Calculated properties

With HSE06 + spin-orbit coupling, we obtain for holes in the valence band of cubic caesium tin bromide (space group Pm-3m) a thermoelectric power (TEP) at 900 K with doping of 1e+18 per cubic centimetre of 226 uV/K and a thermoelectric power (TEP) at 900 K with doping of 1e+19 per cubic centimetre of 132 uV/K.
Calculations on rhombohedral RbSmTe2 (space group R-3m) with r2SCAN+rVV10 (remark: 4f levels left out) yield a calculated lowest direct bandgap of 2.33 eV, a calculated band gap in the presence of spin-orbit coupling of 1.23 eV and a calculated minimum direct band gap with spin-orbit coupling of 2.11 eV.
Calculations on orthorhombic Ca4PtGa3 (space group Pmm2) with r2SCAN yield a v_F,rms of 0.46 ×10⁶ m/s, an electron–phonon coupling-weighted log-average phonon energy ħω_log of 11 meV, a λ-weighted rms phonon frequency √⟨ω²⟩ of 14 meV, a λ⟨ω²⟩ of 76 meV², a λ-weighted median phonon energy of 11 meV and a highest phonon energy ħω_max of 28 meV.
Calculations on trigonal Li2UBr6 (space group P-31c) with r2SCAN+rVV10 yield an energy above the convex hull of 0.0 meV atom⁻¹, a crystal binding energy relative to isolated atoms of 3.69 eV atom⁻¹ and a mass density of 4.75 g/cm^3.
With r2SCAN and r2SCAN+rVV10, we obtain for orthorhombic GeAsTe (space group Pnna) an electronic dielectric constant of 10.3, an ionic part of the relative permittivity of 1.90, a RI of 3.21, an optical anisotropy Δn of 0.433, a reflectance R (hν < E_g) of 0.276 and an electronic polarisability of 16.0 Å³ per formula unit.
In experiments on BeTe (zinc blende, F-43m), the smallest direct gap is 4.1 eV (300 K, optical reflection). With r2SCAN, we obtain for wurtzite BeTe (space group P63mc) a calculated minimum direct band gap with spin-orbit coupling of 2.90 eV.
Calculations on tetragonal HgCdS2 (space group P-4m2) with HSE06 yield an electronic dielectric constant of 6.36, a RI of 2.52, an optical anisotropy Δn of 0.025, a reflectance R (hν < E_g) of 0.187 and an electronic polarisability of 15.5 Å³ per formula unit.
Calculations on rhombohedral BaCu2Ga (space group R-3m) with r2SCAN yield a plasma frequency along the a axis of 6.2 eV and a plasma frequency ω_p along c of 2.2 eV.
With r2SCAN and r2SCAN+rVV10, we obtain for W2MoTe6 (space group P-6m2) an ω_LO,max of 293 cm-1.
Calculations on AgI (space group F-43m) with r2SCAN+rVV10 yield a one-dimensional r.m.s. amplitude of vibration of silver atoms at 298 K of 0.292 Å and a one-dimensional r.m.s. amplitude of vibration of iodine atoms at 298 K of 0.240 Å.
Calculations on Sr4BiNTe (space group I4mm) with HSE06 + spin-orbit coupling yield an undoped electrical conductivity over relaxation time at 600 K of 0.00031 ×10¹⁸ per Ω m s and an undoped electrical conductivity over relaxation time at 900 K of 0.012 ×10¹⁸ per Ω m s.
With HSE06 + spin-orbit coupling, we obtain for holes in the valence band of monoclinic Bi2Sn4Se7 (space group C2/m) a thermoelectric power (TEP) at 600 K with doping of 1e+18 per cubic centimetre of -50 uV/K, a thermoelectric power (TEP) at 600 K with doping of 1e+19 per cubic centimetre of -46 uV/K, a thermoelectric power (TEP) at 600 K with doping of 1e+20 per cubic centimetre of 1 uV/K and a thermoelectric power (TEP) at 600 K with doping of 1e+21 per cubic centimetre of 48 uV/K.
Calculations on orthorhombic SrAl2S4 (strontium thioaluminate) (space group Cccm) with r2SCAN yield an rms displacement of Al along one axis at 0 K of 5.2 pm, an rms displacement of Al along one axis at 300 K of 9.7 pm, an rms displacement of S along one axis at 0 K of 5.4 pm, an rms displacement of S along one axis at 300 K of 10.2 pm, an rms displacement of Sr along one axis at 0 K of 4.8 pm and an rms displacement of Sr along one axis at 300 K of 11.5 pm.
Calculations on rhombohedral TiNb3O6 (space group R-3) with r2SCAN+U yield a ΔH_f of -2.8 eV atom⁻¹.
Calculations on tetragonal Na5Co2S4Br (space group I4mm) with r2SCAN (remark: without LO-TO splitting) yield a highest phonon wavenumber at q = 0 (without LO–TO splitting) of 313 cm-1.
In the lab, KSnPS4 (P21/c) shows a volume of 24.97 Å³/atom (100 K, diffraction). Calculations on monoclinic KSnPS4 (space group P21/c) with r2SCAN yield an average volume per atom of 27 Å^3/atom.